Calculated properties

Within r2SCAN+rVV10, the (331) facet of IrRa2 (space group No. 225) is found to have a surface energy of 0.5 J/m². Within DFT (LDA), YRu2P2 (space group I4/mmm) is found to have a density of 7.83 g/cm³ and a states at Fermi level of 0.36 per eV per atom. FSY (space group No. 164) was studied in DFT (r2SCAN), where its volume equals 20 Å³ per atom. As measured, FSY (P63/mmc) has a volume of 19.88 Å³/atom (diffraction). CaFe2O4-type BaGd2O4 was studied in DFT (r2SCAN), where its net moment equals 0.0 μB per atom. Within DFT (PBEsol), ScNi3Ru3P4 (space group Amm2) is found to have a volume of 13 Å³ per atom. Within VASP (PBE+U), the barium–oxygen complex in 10 nm thick Ga17In19N36 is found to have a level above the valence edge of 0.6001 eV, a log10 of the SRH lifetime of -8.61 s and an internal quantum efficiency at 1000 A/cm² of 16.4 %. LaMgI5 (space group Cmcm) was studied in r2SCAN+rVV10, where its density equals 4.99 g/cm³, its energy above competing phases equals 21 meV/atom and its cohesive energy equals 3.42 eV/atom. MoO6Te (space group No. 148) was studied in r2SCAN+rVV10, where its density equals 5.64 g/cm³, its energy above competing phases equals 53 meV/atom and its cohesive energy equals 4.70 eV/atom. BaPt (space group No. 225) was studied in DFT (PBE), where its energy of formation equals -0.7 eV per atom. Within DFT (r2SCAN), o-O5P2 is found to have an electronic permittivity by r2SCAN of 2.43. Within DFT (r2SCAN), O2Rb2Zn (space group No. 72) is found to have a calculated band gap of 2.6 eV. Within DFT (r2SCAN), the (0001) surface of Ti3Hg4C2 (space group R-3m) is found to have a work function of 4.5 eV. Within DFT (r2SCAN), the (51-1) facet of AcPt2Si2 (space group No. 12) is found to have a surface energy of 1.1 J/m². Nb3Ni4Si6Ti3 (space group No. 8) (nonmagnetic calculation) was studied in DFT (r2SCAN), where its density equals 6.25 g/cm³, its cohesive energy equals 5.78 eV/atom and its states at Fermi level equals 0.468 per eV per atom. an AlSb region 1.5 µm thick with a doping level of 1 × 10¹⁵ cm⁻³ was studied in VASP (PBE) (remark: an upper limit), where its log10 of the tunnelling current at breakdown equals -20 A/cm². Within DFT (r2SCAN), Ir2RhSn3Zr3 (space group No. 174) is found to have a density of 10.70 g/cm³, an energy above competing phases of 20 meV/atom, a cohesive energy of 5.96 eV/atom and a states at Fermi level of 0.16 per eV per atom. RhSbSm (space group No. 62) was studied in DFT (r2SCAN) (remark: 4f moments left out), where its net moment equals 0.0 μB per atom. Within DFT (r2SCAN), Ni4Sb (space group No. 15) (remark: the magnetic order is undecided) is found to have a net moment of 0.0 μB per atom. CoIrNa2S4 (space group No. 164) was studied in r2SCAN+rVV10, where its energy of formation equals -0.8 eV per atom. The (001) facet of As2KRh2 (space group No. 139) (alt. termination) was studied in r2SCAN+rVV10, where its surface energy equals 0.7 J/m². Within DFT (r2SCAN), PPdZn (space group No. 62) is found to have a density of 5.96 g/cm³, a cohesive energy of 3.21 eV/atom and a states at Fermi level of 0.258 per eV per atom. GdNiSb2 (space group No. 129) was studied in DFT (r2SCAN), where its net moment equals 0.0 μB per atom. Within r2SCAN+rVV10, Li3TaTe4 (space group No. 215) is found to have a volume of 35 Å³ per atom. Within DFT (r2SCAN), Cu2Y (space group No. 74) is found to have an energy of formation of -0.2 eV per atom. NdIrGe2 (space group Immm) was studied in DFT (r2SCAN), where its density equals 10.06 g/cm³, its energy above competing phases equals -33 meV/atom and its states at Fermi level equals 0.35 per eV per atom. spinel CdGa2O4 (space group Fd-3m) was studied in DFT (r2SCAN), where its volume equals 11 Å³ per atom. Within DFT (PBEsol), the 1:1:1 Cl/N/NC-terminated Ge(111) surface (remark: counted from the hydrogen-terminated face) is found to have an added surface stress of 3.46 N/m. Within hybrid DFT (HSE06), CuLi3Te2 (space group No. 72) is found to have a calculated band gap of 2.6 eV. Within DFT (r2SCAN), InPtTb (space group No. 189) (remark: 4f moments left out) is found to have a net moment of 0.0 μB per atom. Within VASP (HSE06 single points, Freysoldt), threefold vacancy beside Al in HfO2, 4 nm on 2.7 nm of SiO2 is found to have a binding energy of 1.26 eV, a memory window of 3.80 V, a log10 of the retention time in s of 2.01 and a log10 of the erase time in s of -3.43. GeFBrI(CH3) was studied in r2SCAN-D4, where its lattice energy equals 61.8 kJ/mol and its molar volume equals 93.5 cm³/mol. Within DFT (r2SCAN), Al4As4Mg (space group No. 164) is found to have a calculated band gap of 0.1 eV.